First-principles data

| Compound | Symmetry | Method | Cell volume per atom [Å³/atom] | observed |
|---|---|---|---|---|
| SrZr(PO4)2 | P-1 | r2SCAN | 13.1 | - |
| ordered BaMg0.5Zn1.5In2 | P-4m2 | r2SCAN | 26.4 | - |
| Rh4GeAs3 | Pm | r2SCAN | 15.4 | - |
| IrCu2Zn8 | Immm | r2SCAN | 13.7 | - |
| SrAl2O4 | Pnma | r2SCAN | 10.2 | SrAl2O4 (P21): volume 13.71 Å³/atom (diffraction) |
| Ag2As2O7 | C2/c | r2SCAN | 14.5 | - |
| SrMgSb2 | I4/mmm | r2SCAN+rVV10 | 29.6 | - |
| Ca2FeNpO6 | P-1 | r2SCAN+U | 13.1 | - |
| C2H4O2N2 | P2_1/c | r2SCAN+rVV10 | 8.6 | volume 8.97 Å³/atom (100 K, diffraction) |
| CrMoO4 | C2/c | r2SCAN+U | 12.0 | - |
| Sc6Hf2Zr | P-6m2 | r2SCAN | 24.2 | - |
| Pd2Pt3Ag | P-3m1 | r2SCAN | 15.4 | - |
| Na4PaF10 | P4/m | r2SCAN | 13.4 | - |
| Ca3Ga3TaSi2O14 | P321 | r2SCAN | 12.3 | volume 12.35 Å³/atom (diffraction) |
| K2La4Cu4S9 | C2/m | r2SCAN | 24.0 | - |
| La3PtZn3 | Imm2 | r2SCAN | 25.3 | - |
| Hf2V3P2 | C2/m | r2SCAN | 15.0 | - |
| La2Pd3CuZn4 | P-4m2 | r2SCAN | 19.1 | - |
| C30H34O8 | P-1 | r2SCAN+rVV10 | 8.5 | - |
| KAg5F6 | C2/m | r2SCAN | 15.2 | - |
| Sc2ZrZnN | P4/mmm | r2SCAN | 17.0 | - |
| MgZr3NiIr2Al2 | Amm2 | r2SCAN | 17.2 | - |
| RbZnMnCl5 | C2/c | r2SCAN+U+rVV10 | 26.3 | - |
| Ir3Zn2Si | Cmmm | r2SCAN | 13.2 | - |